Simulation summary

compound; symmetry; case; functional; remark; calculated band gap [eV]; measured
monoclinic Ba2Y2O5; C2/m; -; DFT (LDA); -; 2.80; -
SnPbGe3Si3; Pm; -; DFT-HSE06; -; 0.26; -
tetragonal Pb6CdSe7; I4/mmm; biaxial ε∥ = +0.5%, (110) plane; ωB97X; doubtful: the k-mesh, or the interpolation on it, may be too coarse; 7.71; -
tetragonal Sr3La2O6; I4/mmm; -; DFT-HSE06; -; 3.14; -
monoclinic Ba2YAg5S6; C2/m; biaxial ε∥ = +0.5%, (010) plane; DFT-HSE06; -; 2.08; -
tetragonal Zr2MoMg; P4/mmm; -; DFT-HSE06; -; 0.00; -
h-BN; -; under +4.5% shear between [1-100] and [0001]; DD-r2SCANH; -; 6.70; unstrained BN (hexagonal (α-BN), P63/mmc): band gap = 6.0 eV (approximate)
tetragonal LaRu2SiAs; I4mm; biaxial ε∥ = +1%, (001) plane; DFT-HSE06; -; 0.00; -
tetragonal KMgAgTe2; I-4m2; -; r2SCAN0; -; 3.22; -
monoclinic BiNbO4; C2/c; under biaxial strain of +2% in the (001) plane, other dimensions fixed; LC-ωPBE; -; 8.89; unstrained BiNbO4 (phase not stated): band gap = 2.6 eV
rhombohedral ZrSHCl; R3m; +1.2% uniaxial deformation along [1-100]; HSE06+D3(BJ); -; 2.96; -
orthorhombic La3P2Te; Immm; -; DFT (LDA); -; 0.00; -
trigonal Hg3SSe2; P3m1; -0.8% uniaxial deformation along [11-20]; PBE0; doubtful: the k-mesh, or the interpolation on it, may be too coarse; 0.52; -
tetragonal Cd2SeS; P-4m2; superlattice period 2 + 2; DFT-HSE06; -; 1.74; -
cassiterite (SnO2); -; biaxial ε∥ = +1.5%, (100) plane; DFT-HSE06; -; 2.62; unstrained SnO2 (rutile, P42/mnm): band gap = 3.59 eV (direct forbidden)
antiferrodistortive SrTiO3; -; -; DFT (LDA); -; 1.84; band gap = 3.26 eV (perovskite, single crystal, 3 K, optical absorption)
monoclinic Ag2CdThTe4; P2/m; -; DFT-HSE06; -; 0.68; -
Na2HgSiSe4; I-42m; -; DFT-HSE06; -; 1.58; -
cubic Cs2NaAlF6; Fm-3m; -; MS2; -; 7.50; -
BaHfAs2O8; C2/m; -; PBEsol+U; -; 4.27; -
tetragonal PtAg3; P4/mmm; -; HSE12s; -; 0.00; -
LaMo5; P4/mmm; -; BEEF-vdW; -; 0.00; -
orthorhombic Pt3MgO6; Cmmm; -; HSEsol; -; 1.26; -
orthorhombic PbHg2ZnS4; Pmm2; -; DFT-PBEsol; -; 0.57; -
Sr2AuN; R-3m; -; MS2; -; 0.53; -
hexagonal Lu2TeSeH2; P-6m2; superlattice period 1 + 1; r2SCAN+D4; -; 1.94; -
MgZn2S3; P3m1; +0.5% biaxial strain in the (0001) plane; DFT-HSE06; -; 3.40; -
orthorhombic Mo3Co; Cmmm; -; HSEsol; -; 0.00; -
cubic K2NbBiO6; Fm-3m; -; DFT-r2SCAN; -; 0.88; -
monoclinic TiZrSi2; C2/m; -; WC; -; 0.00; -
triclinic Au2P2TeSe3; P1; -; rVV10; -; 0.00; -
RbScTeSe; P1; -; DFT-HSE06; -; 1.92; -